We ran MACE-MPA-0 (machine-learned potential) on CaAuRuSi2 (I-4m2) and found that its elastic constant C44 is 51.85 GPa, its ν_VRH is 0.317, its speed of sound (longitudinal, polycrystalline) is 4.886 km/s, its shear sound speed (polycrystalline) is 2.531 km/s and its Debye temperature from elastic wave velocities is 323.2 K.
When NbGa (Cmcm) (-0.5% biaxial strain in the (010) plane) is calculated with hybrid DFT (HSE06) (remark: without LO-TO splitting), the ω_max(Γ) is 309 cm^-1.
When Ir5Pt3 (P4/mmm, no. 123) is calculated with DFT-PBEsol, the V/N is 14.4 Å³ per atom.
We ran r²SCAN+D4 on La2SeF2Cl2 (R-3m, no. 166) (under uniaxial strain of +2.4% in the [1-100] direction) and found that its computed minimum direct energy gap is 3.060 eV.
When Fe2IrAu (C2/m, no. 12) is calculated with vdW-DF-cx, the near-Fermi-level density of states (DOS, window half-width ≈ 0.4 eV) is 0.886 states/eV per atom, the spin polarization around the Fermi energy is -31.49 % and the maximum site-projected spin moment is 2.891 μ_B.
We ran DFT-PBEsol on silicon(IV) sulfide (Pnnm, no. 58) (remark: without LO-TO splitting) and found that its ω_max(Γ) is 507 cm^-1. Experiment gives SiS2 (bulk chain structure of edge-sharing tetrahedra, Ibam) a highest zone-centre phonon of 630 cm⁻¹ (Raman).
When Heusler TiCo2Al (Fm-3m) (+3.6% biaxial strain in the (001) plane) is calculated with SevenNet-0 (machine-learned potential) (remark: without LO-TO splitting), the ω_max(Γ) is 261 cm^-1.
We ran SevenNet-0 (machine-learned potential) on NbV2CN2 (Amm2) and found that its V/N is 9.7 Å³ per atom.
When ordered Cs0.5Na0.5InO (Cm, no. 8) is calculated with DFT-PBEsol (remark: without LO-TO splitting), the ω_max(Γ) is 394 cm^-1.
When ordered Ga0.5Al0.5As0.5Sb0.5 (P3m1, no. 156) is calculated with DFT-PBEsol, the elastic constant C33 is 128.2 GPa, the elastic constant C44 is 26.90 GPa, the ν_VRH is 0.264, the Vickers hardness HV from an empirical formula is 5.144 GPa, the speed of sound (longitudinal, polycrystalline) is 4.733 km/s and the shear sound speed (polycrystalline) is 2.680 km/s.
When TaNiGa (F-43m, no. 216) is calculated with optB88-vdW, the V/N is 15.7 Å³ per atom.
When HgAl2Se2Te2 (C2) is calculated with DFT-PBEsol, the B0 is 33 GPa.
When 1T-vanadium(IV) sulfide is calculated with MS1, the near-Fermi-level density of states (DOS, window half-width ≈ 0.4 eV) is 0.520 states/eV per atom, the spin polarization around the Fermi energy is 78.76 % and the maximum site-projected spin moment is 1.200 μ_B.
When HgAsAlSeTe3 (P1, no. 1) is calculated with mBEEF (remark: doubtful), the harmonic average of the effective mass of holes over crystal directions is 1.254 m₀.
We ran LDA (VWN) on Mg2ZrIn (P4/mmm, no. 123) (remark: doubtful) and found that its Fermi-surface average of vF is 4.065 10⁵ m/s.
When Na4ZnP2 (R-3m, no. 166) is calculated with DFT-PBEsol, the B0 is 26 GPa.
We ran DFT-PBEsol on enargite-type copper(I) tetrathiophosphate (-0.8% (001) biaxial strain) (remark: doubtful) and found that its ε(0) is 11.3.
We ran DFT (LDA) on zinc indium selenide (P-42m, no. 111) (+1% (001) biaxial strain) and found that its V/N is 25.8 Å³ per atom. Experiment gives unstrained ZnIn2Se4 (I-4) a volume of 26.60 Å³/atom (diffraction).
When Ba4Pt2ZnCuSb4 (Imm2) is calculated with MACE-MPA-0 (machine-learned potential), the Debye temperature from elastic wave velocities is 192.4 K.
When Ni3InSn2 (P6/mmm) (+1.5% biaxial strain in the (0001) plane) is calculated with DFT-PBEsol, the lowest zone-center optical phonon frequency (negative if imaginary) is 84.58 cm^-1.
When Ir2RhCu (I-4m2, no. 119) is calculated with hybrid DFT (HSE06), the computed band gap is 0.00 eV.
We ran PET-MAD-S 1.6 (machine-learned potential) on CdZnSnSe4 (I-4) and found that its V/N is 27.5 Å³ per atom.
When MgSc2HfO6 (R3) is calculated with BLYP (remark: doubtful), the harmonic average of the effective mass of holes over crystal directions is 2.727 m₀.
When HfAuZn2 (F-43m, no. 216) is calculated with hybrid DFT (HSE06), the E_f is -0.30 eV atom⁻¹.
We ran r²SCAN+rVV10 on Zr2TiSe3H3I3 (Cm, no. 8) (remark: doubtful: it includes the strain energy of another functional's geometry) and found that its E_f is -1.12 eV atom⁻¹.
When FrCs2I3F6 (C2/m, no. 12) is calculated with DFT (r2SCAN), the E_f is -2.03 eV atom⁻¹.
We ran AM05 on CoRh2Ir (I-4m2, no. 119) and found that its near-Fermi-level density of states (DOS, window half-width ≈ 0.2 eV) is 1.311 states/eV per atom, its Fermi-surface average of vF is 3.543 10⁵ m/s, its spin polarization around the Fermi energy is -14.73 % and its maximum site-projected spin moment is 1.631 μ_B.
We ran DFT (r2SCAN) on BaCaGe4S10 (P1) (remark: doubtful) and found that its orientationally averaged electronic relative permittivity εr,∞ is 7.292 and its mean long-wavelength refractive index is 2.700.
When ε-indium(II) selenide (under uniaxial strain of +1% in the [11-20] direction) is calculated with r²SCAN+D3(BJ), the strain energy is 0.541 meV/atom and the uniaxial normal stress (compression negative) is 0.582 GPa.
When Zr2AuB2 (Cmmm, no. 65) is calculated with r²SCAN+SOC, the computed band gap is 0.00 eV.
We ran r²SCAN+D3(BJ) on zinc monosulfide (P3m1, no. 156) and found that its orientationally averaged electronic relative permittivity εr,∞ is 5.408, its mean long-wavelength refractive index is 2.325 and its extraordinary minus ordinary refractive index is 0.011. Measurements on ZnS (F-43m) find a refractive index of 2.364 (at 600 nm, minimum deviation in a prism). Measurements on ZnS (cubic, F-43m) find an electronic permittivity of 5.13. Measurements on ZnS (wurtzite, P63mc) find a size of the birefringence of 0.02.
We ran DFT (r2SCAN) on Ru2RhNiAl4 (Pmm2, no. 25) (under uniaxial strain of -1% in the [100] direction) and found that its near-Fermi-level density of states (DOS, window half-width ≈ 0.2 eV) is 0.206 states/eV per atom, its strain energy is 1.176 meV/atom and its uniaxial normal stress (compression negative) is -2.907 GPa.